Calculated properties

α-SrAl<sub>2</sub>O<sub>4</sub> | revTPSS | calculated direct band gap 4.46 eV [experiment: optical gap = 6.5 eV (onset of fundamental absorption in VUV spectra)]
monoclinic Ba<sub>2</sub>V<sub>2</sub>Te<sub>2</sub>O<sub>11</sub> [P2<sub>1</sub>/m] | r2SCAN0 | calculated direct band gap 5.70 eV